Simulation summary

## Cr₂InB₂ in Cmmm, ε = +4.5% along [010], all other strain components zero
SevenNet-l3i5 (machine-learned potential) results
remark: without LO-TO splitting
highest-frequency Γ mode without LO–TO splitting: 947 1/cm

## BaSrZn2Si2 in P-3m1
PET-OMat-S (machine-learned potential) results
remark: without LO-TO splitting
highest-frequency Γ mode without LO–TO splitting: 263 1/cm

## B5As2Sb3 in Imm2
r2SCAN results
remark: without LO-TO splitting
highest-frequency Γ mode without LO–TO splitting: 665 1/cm

## AgAlSiSe₄ in I-4, +2% [001] uniaxial strain
PBEsol results
remark: without LO-TO splitting
highest-frequency Γ mode without LO–TO splitting: 416 1/cm

## PbHfO3 in R-3
PBEsol results
remark: without LO-TO splitting
highest-frequency Γ mode without LO–TO splitting: 647 1/cm

## Sr₃Ca₂Bi₂O₂ in P-4m2
r2SCAN results
remark: without LO-TO splitting
highest-frequency Γ mode without LO–TO splitting: 404 1/cm

## BeTe in P4₂/mnm, -1% [110] uniaxial strain
r2SCAN+D4 results
remark: without LO-TO splitting
highest-frequency Γ mode without LO–TO splitting: 511 1/cm
experiment: BeTe (F-43m): highest zone-centre phonon 461 cm⁻¹ (film, Raman scattering)

## Ca4YScS6 in C2/m
r2SCAN results
remark: without LO-TO splitting
highest-frequency Γ mode without LO–TO splitting: 298 1/cm

## TiSi₂Se₆ in P-31m
HISS results
remark: without LO-TO splitting
highest-frequency Γ mode without LO–TO splitting: 374 1/cm

## NbMo₂ in Cmcm, under an applied pressure of 4 GPa
SevenNet-l3i5 (machine-learned potential) results
remark: without LO-TO splitting
highest-frequency Γ mode without LO–TO splitting: 222 1/cm

## Hf2NbBi in P4/mmm
AM05 results
remark: without LO-TO splitting
highest-frequency Γ mode without LO–TO splitting: 197 1/cm

## Zn2Si in Fm-3m, +2% biaxial strain in the (001) plane, other dimensions held
HSE12s results
remark: without LO-TO splitting
highest-frequency Γ mode without LO–TO splitting: 208 1/cm

## ZrHf₂B₆ in P6/mmm
r2SCAN results
remark: without LO-TO splitting
highest-frequency Γ mode without LO–TO splitting: 811 1/cm

## HgIn4As4O in R3m
r2SCAN results
remark: without LO-TO splitting
highest-frequency Γ mode without LO–TO splitting: 524 1/cm

## Ti₂TaNbGe₂ in P-4m2
PBEsol results
remark: without LO-TO splitting
highest-frequency Γ mode without LO–TO splitting: 287 1/cm

## ZrIrCoAl in F-43m, under biaxial strain of +2.4% in the (001) plane, other dimensions fixed
PBEsol results
remark: without LO-TO splitting
highest-frequency Γ mode without LO–TO splitting: 275 1/cm

## KC₂N₂Br in C2/m
PET-MAD-S 1.6 (machine-learned potential) results
remark: without LO-TO splitting
highest-frequency Γ mode without LO–TO splitting: 2179 1/cm

## AuAl₃P₄ in P3m1
r2SCAN results
remark: without LO-TO splitting
highest-frequency Γ mode without LO–TO splitting: 447 1/cm

## Al₄AsSb₃ in Amm2, under an applied pressure of 3 GPa
r2SCAN results
remark: without LO-TO splitting
highest-frequency Γ mode without LO–TO splitting: 371 1/cm

## ZrIr₂Zn in P4/mmm
HSE06 results
remark: without LO-TO splitting
highest-frequency Γ mode without LO–TO splitting: 222 1/cm

## ScIrCo₄ in F-43m
HSE06 results
remark: doubtful: the run may have ended in a false, metastable or unconverged electronic or spin state; without LO-TO splitting
highest-frequency Γ mode without LO–TO splitting: 358 1/cm

## MgHg₅Se₄Te₂ in P3m1, (0001) in-plane biaxial strain of +2%
PBEsol results
remark: without LO-TO splitting
highest-frequency Γ mode without LO–TO splitting: 235 1/cm

## LaYBi₂ in R-3m, under biaxial strain of +1% in the (10-10) plane, other dimensions fixed
MACE-MPA-0 (machine-learned potential) results
remark: without LO-TO splitting
highest-frequency Γ mode without LO–TO splitting: 151 1/cm

## chalcopyrite ZnGeSb₂, (001) in-plane biaxial strain of -1.5%
PET-OMAD-S (machine-learned potential) results
remark: without LO-TO splitting
highest-frequency Γ mode without LO–TO splitting: 224 1/cm